Computed values

Q: What does DFT-HSE06 give for a neutral platinum vacancy defect (Vac$_\text{Pt}$) (site 2 of 5) in Mg$_{3}$WPt$_{12}$ (P4/mmm, no. 123) (32-atom supercell)?
A: The density of states within about 0.4 eV of the Fermi level is 0.497 states/eV per atom.

Q: What does DFT-r2SCAN give for Cd substituting for Na (site 2 of 2) in Na2YInI6 (R3) (1 in 6)?
A: The net spin moment of the cell is 1 μB and the largest spin moment on one atom is 0.483 μB.

Q: What does DFT-PBEsol give for a neutral O interstitial in SnSi7C2Ge6 (Imm2) (32-atom cell)?
A: The density of states within about 0.4 eV of the Fermi level is 0.195 states/eV per atom.

Q: What does PET-MAD-S 1.6 (machine-learned potential) give for VIr$_{5}$ (Cmmm, no. 65)?
A: The volume is 14 Å³ per atom.

Task: estimate the r2SCAN+rVV10 result for a neutral S vacancy (site 4 of 8) in NbW2SnS8 (P3m1) (36-atom cell).
Answer: mean outward shift of the defect site's first shell of neighbours 0.204 Å and largest shift of a host atom 0.485 Å

Q: What does DFT-PBEsol give for Sb substituting for Ge in MgAg2GeS4 (Pmn21) (1 in 4)?
A: The net spin moment of the cell is 0.926 μB and the largest spin moment on one atom is 0.133 μB.

Task: estimate the rVV10 result for Ta$_{2}$W$_{2}$Se$_{7}$Te (Pm, no. 6).
Answer: density of states within about 0.4 eV of the Fermi level 0.510 states/eV per atom

Q: What does r2SCAN+D3(BJ)-ATM give for a tungsten dopant on a hafnium site (W$_\text{Hf}$) in Hf$_{2}$ZrTiN$_{4}$ (R-3m, no. 166) (substitution level 1/8)?
A: The substitution energy is 3.8 eV.

Q: What does r2SCAN+SOC give for a (001) slab of Ca$_{8}$Y (I4/mmm, no. 139) (10.9 Å thick) (remark: doubtful)?
A: The density of states within about 0.2 eV of the Fermi level is 1.170 states/eV per atom.

Task: estimate the DFT-r2SCAN result for Cl substituting for F in a sheet of ZrP2O6F2 (1 in 6) (remark: doubtful).
Answer: electron affinity 3.3 eV

Task: estimate the DFT-PBEsol result for a silicon dopant on an aluminum site (Si$_\text{Al}$) (site 3 of 5) in Sr$_{2}$MgAl$_{7}$ (P-4m2, no. 115) (substitution level 1/28).
Answer: density of states within about 0.4 eV of the Fermi level 0.285 states/eV per atom

Q: What does DFT-PBEsol give for Na3LaCl6 (R-3)?
A: The volume is 28 Å³ per atom.

In the lab, bulk CuSe2 (phase not stated) shows a band gap of 0 eV (a metal, no gap).
Q: What does DFT-r2SCAN give for the (0001) surface of CuSe2 (P63/mmc) (9.7 Å film)?
A: The computed band gap is 0.0 eV.

Q: What does DFT-PBEsol give for Si substituting for N (site 2 of 4) in Y6ScGaN8 (R-3m) (1 in 24)?
A: The substitution energy is 6.1 eV.

Q: What does PBEsol+D3(BJ) give for a (010) slab of K$_{2}$Ag$_{2}$GeSe$_{4}$ (Fddd, no. 70) (13.7 Å thick) (remark: doubtful: it includes the strain energy of another functional's geometry)?
A: The surface energy is 0.5 J/m².

Task: estimate the DFT-r2SCAN result for the (100) surface of Cd2Zn3S4Se (Imm2) (3.9 Å film).
Answer: surface energy 0.4 J/m²

Task: estimate the DFT (LDA) result for a (001) slab of RuRhTe$_{4}$ (P2$_{1}$/c, no. 14) (12.8 Å thick).
Answer: density of states within about 0.2 eV of the Fermi level 0.476 states/eV per atom

Task: estimate the DFT-r2SCAN result for Ta$_{2}$VRu$_{5}$ (Pbam, no. 55).
Answer: lattice constant a 5.346 Å, lattice constant b 10.34 Å and lattice constant c 4.227 Å

Task: estimate the DFT-HSE06 result for cubic Laves phase LaFe$_{2}$.
Answer: density of states within about 0.4 eV of the Fermi level 0.582 states/eV per atom, spin polarisation near the Fermi level -34.72 % and largest spin moment on one atom 3.131 μB

Q: What does DFT (LDA) give for a (110) slab of Fe$_{2}$AlSi (P4/mmm, no. 123) (3.9 Å thick)?
A: The net moment is 0.8 μB per atom.

As measured, undoped LaTaN2O (monoclinic perovskite, C2/m) has a band gap of 1.95 eV (powder, UV-vis diffuse reflectance).
Task: estimate the DFT-PBEsol result for a phosphorus dopant on a nitrogen site (P$_\text{N}$) (6-fold site) in LaTaN$_{2}$O (Fmm2, no. 42) (substitution level 1/16).
Answer: computed widest gap near the Fermi level 0.633 eV and computed gap between filled and empty levels 0.633 eV

Task: estimate the r2SCAN+SOC result for Mg$_{2}$Pb$_{4}$Se$_{5}$I (P2/m, no. 10) (pair in the close arrangement).
Answer: computed gap between filled and empty levels 0.000 eV

Q: What does DFT-r2SCAN give for a thin film exposing the (100) face of platinum monosilicide (≈8 Å thick, Si → Al substitution at the outermost Si sites)?
A: The computed band gap is 0.0 eV.

Task: estimate the DFT-PBEsol result for Cs4ZnAs2 (R-3m).
Answer: volume 44 Å³ per atom

Task: estimate the DFT-PBEsol result for a (111) slab of YbTl$_{3}$ (Pm-3m, no. 221) (5.4 Å thick) (remark: doubtful: two programs disagree under PBEsol).
Answer: density of states within about 0.2 eV of the Fermi level 0.498 states/eV per atom

Task: estimate the LC-ωPBE result for Li2BaCaBi2 (C2/m).
Answer: volume 29 Å³ per atom

Task: estimate the optB88-vdW result for Y$_{4}$AsTe$_{3}$ (Cmmm, no. 65).
Answer: density of states within about 0.4 eV of the Fermi level 0.464 states/eV per atom

Task: estimate the DFT-HSE06 result for Ta11Ru (Immm).
Answer: computed band gap 0.0 eV

Q: What does PET-OMAD-S (machine-learned potential) give for an aluminum dopant on a silicon site (Al$_\text{Si}$) (site 2 of 2) in dimagnesium silicide (P-62m, no. 189) (substitution level 1/18)?
A: The substitution energy is 0.7 eV.

Q: What does MS-PBEl give for a (110) film of LiCl (about 12 Å thick)?
A: The computed band gap is 4.4 eV.

Q: What does DFT-r2SCAN give for NiPd$_{3}$Au$_{2}$Zn$_{2}$ (Fmmm, no. 69)?
A: The mean distance from Pd to its 12 nearest neighbours is 2.750 Å.

Q: What does DFT-HSE06 give for a (010) slab of Ag$_{2}$HgGeSe$_{3}$Te (Cm, no. 8) (12.6 Å thick)?
A: The electron affinity is 4.8 eV.